Calculated properties

Compound & Symmetry & System & Method & Remark & Result & experiment \\
\hline
clausthalite (lead selenide) & - & nitrogen on the selenium site, 1 of 16 replaced & DFT (LDA) & doubtful: it includes the strain energy of another functional's geometry & substitution energy 3.22 eV & - \\
Ca2 Pd6 Sn1(0001) & No. 164 & 6.0 Å thick & DFT (LDA) & - & calculated band gap 0.00 eV & - \\
ZnV2O4 & I41/amd & - & DFT-r2SCAN & not the ground state & density of states within about 0.4 eV of the Fermi level 0.510 states/eV per atom; spin polarisation near the Fermi level 99.71 %; largest spin moment on one atom 1.641 μB & ordered moment 0.65 μB (for V, 1.8 K, neutron powder diffraction) \\
Ge3 Te4 & No. 166 & lead on the germanium site (site 1 of 2), 1 of 12 replaced & rVV10 & - & substitution energy -0.15 eV & - \\
N2 Sc2 Zr1(11$\bar{2}$0) & No. 166 & 11.2 Å thick & BEEF-vdW & - & density of states within about 0.2 eV of the Fermi level 0.666 states/eV per atom & - \\
Hf3 Si1 & No. 223 & tantalum on the hafnium site, 1 of 24 replaced & r²SCAN+SOC & doubtful: it includes the strain energy of another functional's geometry & substitution energy 0.12 eV & - \\
Au1 V2 & No. 12 & - & DFT-r2SCAN & - & lattice constant a 9.371 Å; lattice constant b 3.176 Å; lattice constant c 6.197 Å; density 11.29 g/cm³; mean distance to the nearest neighbour 2.557 Å; β of the conventional cell 107.7 ° & - \\
Ga3 Si1 Ti4 Zn4 Zr4 & No. 23 & - & PET-MAD-S 1.6 (machine-learned potential) & - & shear modulus (Hill average) 55.82 GPa; Young's modulus (Hill average) 143.1 GPa; highest zone-centre vibration of the computed cell 320.1 cm⁻¹; energy of mixing from ZrTiZnGa and ZrTiZnSi in the I-4m2 structure -3.321 meV/atom; Poisson's ratio (Hill average) 0.282; longitudinal speed of sound in a polycrystal 5.304 km/s & - \\
Be1 S1 Te2 Zn2(10$\bar{1}$0) & No. 186 & 6.9 Å thick & DFT-r2SCAN & - & surface energy 0.26 J/m² & - \\
Ga1 O3 V1(10$\bar{1}$0) & No. 194 & 5.5 Å thick & DFT-HSE06 & doubtful: it includes the strain energy of another functional's geometry & surface energy 1.13 J/m² & - \\
Mn1 O2 Rb1 & No. 2 & neutral rubidium vacancy (7-fold site), 24-atom host supercell, chemical potentials taken from the elemental phases & r²SCAN+rVV10 & not the ground state & formation energy 2.42 eV & - \\
InGa7P7As & Cm & neutral As-on-P antisite (site 3 of 4), 32-atom cell, from the pure elements & DFT-HSE06 & - & formation energy 0.14 eV & - \\
Cr1 Ga1 Mg1 S4 & No. 74 & neutral magnesium vacancy, supercell of 28 atoms & DFT-HSE06 & - & calculated widest gap near the Fermi level 0.787 eV; calculated gap between filled and empty levels 0.000 eV; net spin moment of the cell 10 μB; largest spin moment on one atom 3.056 μB & - \\
Al5 As2 P3(100) & No. 5 & 17.6 Å thick & rSCAN & - & calculated band gap 0.69 eV & - \\
CaMg5Se6 & C2/m & (010) surface, 5.9 Å film & DFT-PBEsol & - & work function 4.60 eV & - \\
pyrite-type MgTe2 & Pa-3 & (110) surface, 5.0 Å film & revTPSS & doubtful: it includes the strain energy of another functional's geometry & surface energy 0.41 J/m² & - \\